ZrVN₂ (R-3m) by r2SCAN meta-GGA => calculated band gap 0.00 eV
ordered Al₀.₅Ga₀.₅Cl₃ (C2), two-dimensional crystal, 2 layers by PBE+D4 => calculated band gap 3.73 eV
alpha-quartz GeO₂, (0001) slab, 9.5 Å film by HSE06@PBE => calculated band gap 5.49 eV; vs measured: bulk GeO2 (hexagonal, quartz type, P3121): band gap = 6.6 eV
D022 VAl₃, (100) slab, 3.8 Å film by vdW-DF => calculated band gap 0.00 eV
cubic BaCl₂ (Fm-3m), (111) slab, 16.7 Å film by DFT (PBEsol) => calculated band gap 5.45 eV
ordered Ta₀.₅Nb₀.₅C (P-6m2), (11-20) slab, 5.6 Å film by revPBE => calculated band gap 0.00 eV
TaNb₂N₃ (R32) by DFT (PBEsol) => calculated band gap 0.00 eV
V₂CrFe (P4/mmm), (110) slab, 6.0 Å film by DFT (PBEsol) (remark: doubtful) => calculated band gap 0.00 eV
FeAlF₅ (Immm), (100) slab, 9.0 Å film by DFT (PBEsol) (remark: doubtful: the gap is so narrow that the bands may be crossed or inverted) => calculated band gap 0.03 eV
rhombohedral In₂O₃, (0001) slab, 4.8 Å film by PBEsol+D3(BJ) => calculated band gap 1.32 eV; vs measured: bulk In2O3 (corundum type, R-3c): band gap = 3.0 eV (approximate)
Zn₁₂SeSTe₁₀ (P1) by HSE06@PBE => calculated band gap 2.01 eV
CsMgCl₃ (P6₃/mmc), (10-10) slab, 18.7 Å film by PBE0@PBE => calculated band gap 7.19 eV; vs measured: bulk CsMgCl3 (P63/mmc): band gap = 8.5 eV
SnSiO4 (Cmmm), (010) surface, 12.9 Å film by HSE06@PBE => calculated band gap 3.42 eV
C54 TiSi₂, (001) slab, 8.5 Å film by r2SCAN meta-GGA => calculated band gap 0.00 eV; vs measured: bulk TiSi2 (face-centred orthorhombic, Fddd): band gap = 0 eV (a metal, no gap)
Zn₃Al₂Si₃N₈ (Pm) by DFT-LDA => calculated band gap 2.29 eV
Pt2Mo-type VNi₂, (010) slab, 8.9 Å film by DFT (PBEsol) => calculated band gap 0.00 eV
TiVO4 (P21) by WC => calculated band gap 0.00 eV
CaTe2 (Pa-3) by DFT (PBEsol) => calculated band gap 1.69 eV
In3GaP4 (Cm), (010) surface, 4.1 Å film by r2SCAN meta-GGA => calculated band gap 2.13 eV; vs measured: In0.75Ga0.25P (P63mc): band gap = 1.6 eV (nanostructure, 10 K, photoluminescence assigned to band-to-band emission)
rock-salt YAs, (001) slab, 23.0 Å film by DFT (PBEsol) => calculated band gap 0.00 eV
In₃Ga₂P₂As₃ (R3m) by r2SCAN meta-GGA => calculated band gap 0.29 eV
Ga₂AlAs₃ (Imm2), (010) slab, 6.1 Å film by revTPSS => calculated band gap 0.36 eV
Na6ZnGa2 (C2/m) by r2SCAN+D3(BJ) => calculated band gap 0.00 eV
Sn₃Ag₄In₅ (Cm) by DFT (PBEsol) => calculated band gap 0.00 eV